Simulation summary

Calculations on WPt5 [P2/m] with PET-OMAD-S (machine-learned potential) yield a volume per atom of 15.0 A^3/atom.
Calculations on SrCu2SiS4 [I-42m] (biaxially strained by +1.2% in the (001) plane) with DFT-r2SCAN yield a volume per atom of 19.8 A^3/atom.
With DFT-HSE06, we obtain for AgAuSe [P21/m] a frequency of the highest optical mode at Γ in the computed cell of 230.4 cm^-1.
Calculations on NaCa2SbO [P4/mmm] with DFT-HSE06 yield a length of lattice vector a of 4.782 angstrom, a unit-cell edge length c of 4.661 angstrom, a crystal density of 3.754 g/cc and a mean distance to the closest neighbouring atom of 2.556 angstrom.
With DFT-PBEsol, we obtain for BaPdGa [P4/nmm] a N(E) within ~0.2 eV of EF of 0.706 states/eV per atom, an isotropically averaged Drude plasma energy of 3.499 eV, an in-plane Drude plasma frequency of 3.840 eV, an intraband plasma energy for polarisation parallel to the c axis of 2.688 eV, a mean ρ0 × λ over crystal directions of 19.08 10⁻¹⁶ Ω m² and a bulk resistivity × MFP, basal plane of 16.96 10⁻¹⁶ Ω m².
Calculations on A15 V3Ge [Pm-3n] ([001]–[110] shear strain: +3.6%) with DFT-r2SCAN yield a N(E) within ~0.2 eV of EF of 1.357 states/eV per atom, an E(ε) − E(0) of 2.431 meV per atom and a τ_shear of 1.921 GPa.
With HSE12, we obtain for NaGaAs [C2/m] (at 1.5 GPa) a volume per atom of 22.4 A^3/atom.
Calculations on AgCu2PS4 [I-42m] with DFT-HSE06 yield a length of lattice vector a of 5.548 angstrom, a unit-cell edge length c of 9.785 angstrom, a crystal density of 4.346 g/cc and a mean distance to the closest neighbouring atom of 2.194 angstrom.
With DFT-PBEsol, we obtain for Hf4IrAu [P4/mmm] (+2% [001] uniaxial strain) (remark: without LO-TO splitting) a maximum zone-center phonon frequency (no LO-TO splitting) of 174 cm^-1.
With rVV10, we obtain for Sn2As2Te5 [P-3m1] a formation enthalpy of -0.12 eV/atom.
With DFT-r2SCAN, we obtain for Cu2CdVS2Se2 [Fmm2] a lowest optical phonon frequency at Γ (imaginary shown as negative) of 56.83 cm^-1.
With DFT-r2SCAN, we obtain for RuCu4 [I4/mmm] a c-axis resistivity–mean free path product of 12.52 10⁻¹⁶ Ω m².
Measurements on SrGa2Te4 (I4/mcm) find a band gap of 0.93 eV (powder, 295 K, diffuse reflectance). Calculations on SrGa2Te4 [Cccm] with DFT-HSE06 yield a calculated direct gap Eg,dir of 1.306 eV.
In the lab, AlP (F-43m) shows an electronic permittivity of 7.5 (zinc-blende) and a refractive index of 3.027 (zincblende, 300 K). With r2SCAN+D3(BJ)-ATM, we obtain for zinc blende aluminum monophosphide a mean high-frequency relative permittivity of 7.316, a directionally averaged long-wavelength refractive index of 2.705 and a linear birefringence (e-ray index minus o-ray index) of 0.000.
With DFT-r2SCAN, we obtain for Ca2ScTaO6 [Fm-3m] (remark: doubtful) a hole effective mass mh* harmonically averaged over directions of 1.280 m₀.
With DFT-PBEsol, we obtain for Ag2CdHfSe2Te2 [Fmm2] (remark: without LO-TO splitting) a maximum zone-center phonon frequency (no LO-TO splitting) of 226 cm^-1.
With DFT-r2SCAN, we obtain for Y4Au3Li [P4/mmm] (biaxially strained by +2.4% in the (001) plane) a N(E) within ~0.2 eV of EF of 0.616 states/eV per atom, an E(ε) − E(0) of 10.46 meV per atom and a mean biaxial stress (tension positive) of 2.889 GPa.
Calculations on Rh7Ga [Fm-3m] (on the lattice of Co7Ga) with DFT-HSE06 yield a lowest optical phonon frequency at Γ (imaginary shown as negative) of 156.4 cm^-1.
With HISS, we obtain for Ta2WB6 [R-3m] (remark: without LO-TO splitting) a maximum zone-center phonon frequency (no LO-TO splitting) of 916 cm^-1.
Calculations on HfSi2C3 [P3m1] with DFT-HSE06 yield a formation enthalpy of -0.09 eV/atom.
Calculations on In2Ga2Al3P7 [R3m] with PBE0-1/3+SOC yield a calculated direct gap Eg,dir of 3.104 eV.
Calculations on CsLiMgTe2 [C2/m] with DFT-PBEsol yield an elastic-constant Debye temperature TD of 169.1 K.
Calculations on Cu2ZnSnS2Te2 [Fmm2] (at 4 GPa) with DFT-PBEsol (remark: without LO-TO splitting) yield a maximum zone-center phonon frequency (no LO-TO splitting) of 313 cm^-1.
Calculations on zinc tin trioxide (ZnSnO3) [R32] with rigid-ion Morse (force field) yield a volume per atom of 11.1 A^3/atom.